| compound | space group | system | observed | functional | remark | result |
|---|---|---|---|---|---|---|
| ZrCuSiAs | P4/nmm, no. 129 | - | - | r2SCAN+rVV10 | - | density of states within about 0.4 eV of the Fermi energy 0.185 states/eV per atom |
| Al5GaSe6 | - | 2D sheet | - | DFT (LDA) | doubtful | E_vac − E_VBM 5.95 eV |
| B20 nickel monosilicide | - | - | - | DFT-PBEsol | - | density of states within about 0.2 eV of the Fermi energy 0.341 states/eV per atom |
| BeZnSTe | R3m | (11-20) surface, 5.9 Å film | - | DFT-PBE | - | mean nearest-neighbor separation 2.243 Å; film thickness measured between the outermost atomic centers 4.719 Å; shortest interatomic distance d_min 2.075 Å |
| In2GeSiO7 | Cm, no. 8 | neutral interstitial Ge (Ge_i), 33-atom cell | - | DFT-PBEsol | - | largest displacement magnitude among host-lattice atoms 0.773 Å |
| Sr6GaN5 | P6_3/mcm, no. 193 | neutral missing Sr atom (VSr), 24-atom cell | - | DFT-r2SCAN | - | mean radial displacement of the defect's first coordination shell (positive outward) 0.184 Å; largest displacement magnitude among host-lattice atoms 0.432 Å |
| MnFeTi4O8 | F-43m, no. 216 | - | - | DFT-PBEsol | - | crystal density 4.766 g cm⁻³; mean nearest-neighbor separation 1.980 Å; lattice constant a 8.433 Å; average nearest-neighbor distance around Mn (CN = 4) 1.986 Å; average nearest-neighbor distance around Fe (CN = 4) 1.935 Å |
| Ge5Si | I-4m2, no. 119 | (100) face, 4.0 Å film, hydrogen-capped | - | PBE0@PBE | - | calculated band-gap energy 3.28 eV |
| CsLiBrCl | P4/nmm, no. 129 | - | - | revPBE+D3(BJ) | - | volume per atom 31.6 Å^3/atom |
| In2Al2P3As | Pmm2, no. 25 | - | - | DFT-PBE | doubtful | static dielectric constant ε0 12.7 |
| CsRbO2 | Imm2 | (100) surface, 8.4 Å film | - | DFT-PBEsol | - | CBM depth below vacuum 0.93 eV |
| rock-salt NbC | Fm-3m | - | volume 11.16 Å³/atom (diffraction) | DFT-PBE | - | volume per atom 11.3 Å^3/atom |
| HfNi4AsP | Cmmm, no. 65 | - | - | DFT-PBEsol | - | volume per atom 12.3 Å^3/atom |
| Ta3Ti | Fm-3m | (110) surface, 7.0 Å film | - | optB88-vdW | doubtful | density of states within about 0.2 eV of the Fermi energy 1.675 states/eV per atom |
| SnSi2N4 | Pm, no. 6 | - | - | DFT-PBEsol | - | average electronic part of the relative permittivity 5.253; long-wavelength index of refraction (isotropic average) 2.292 |
| GaS | R-3m | Cl substituting for S, under +2.4% of biaxial strain in the (0001) plane, 1 in 32 | - | PET-OMAD-S+D3(BJ) (machine-learned potential) | - | substitution energy E_sub 0.43 eV |
| IrNiCuAl3 | P4mm | - | - | MACE-MPA-0 (machine-learned potential) | - | volume per atom 12.9 Å^3/atom |
| Zr2N2ClBr | R3m, no. 160 | 2D sheet, 1 layer | - | DFT (LDA) | - | ΔHf -2.30 eV atom⁻¹ |
| PdNiGe2 | Pmc2_1, no. 26 | (010) face, 6.0 Å film | - | optB88-vdW | - | density of states within about 0.2 eV of the Fermi energy 0.574 states/eV per atom |
| ZrSnS3Se | P3m1, no. 156 | - | - | PBE+D3(BJ) | - | lattice constant a 3.680 Å; unit-cell edge length c 11.78 Å |
| In2PAs | R-3m | Si substituting for As, 25% Si | - | DFT-r2SCAN | - | density of states within about 0.4 eV of the Fermi energy 0.425 states/eV per atom |
| Ga3Te4 | Fd-3m | - | - | DFT-PBE | - | incompressibility 43 GPa |
| Ta3Ge4Si2 | C222, no. 21 | (001) face, 13.3 Å film | - | DFT-PBE | - | density of states within about 0.2 eV of the Fermi energy 0.650 states/eV per atom |
| Ge3Si3N8 | Pm, no. 6 | substitutional C impurity at the N site (CN) (site 6 of 8), 1 in 16 | - | DFT-PBE | - | total magnetization of the cell 1 μ_B; largest atomic spin magnetic moment 0.237 μ_B |
| TaWSi4 | Cmmm, no. 65 | - | - | DFT-PBEsol | - | volume per atom 13.8 Å^3/atom |
| CsSrBr3 (cesium strontium bromide) | Pnma, no. 62 | (100) face, 4.2 Å film | - | PET-OMAD-S (machine-learned potential) | - | γ_surf 0.22 J/m² |
| Ti2AuCu | P4mm, no. 99 | substitutional Zr impurity at the Ti site (ZrTi) (next to 2 Au, 4 Cu and 8 Ti), 6.25% Zr | - | DFT-PBEsol | - | lattice constant a 3.207 Å; unit-cell edge length c 5.955 Å; doped-site bond distance d_avg, averaged over the 14 nearest neighbours 2.932 Å; relative change in volume per atom 1.316 % |
| Co4NiSi10 | C2/m | - | - | DFT-r2SCAN | - | density of states within about 0.4 eV of the Fermi energy 0.249 states/eV per atom |
| GaAlS3 | C2/m, no. 12 | neutral missing S atom (VS) (next to 3 Al and 1 Ga), 30-atom cell | - | DFT-PBE | - | calculated largest Eg near the Fermi energy 1.276 eV; calculated occupied-unoccupied gap 1.276 eV |
| Cs4Li2InGaCl12 | I4/mmm, no. 139 | - | - | DFT-PBE | - | harmonic average of the effective mass of holes over crystal directions 1.672 mₑ |
| ScIn2Cu3O6 | C2/m, no. 12 | - | - | DFT-PBEsol | - | ΔHf -1.55 eV atom⁻¹ |
| Ga5PAs4 | Cm, no. 8 | neutral missing As atom (VAs) (site 4 of 4), 30-atom cell | - | DFT-PBE | doubtful | total magnetization of the cell 0.107 μ_B; largest atomic spin magnetic moment 0.015 μ_B |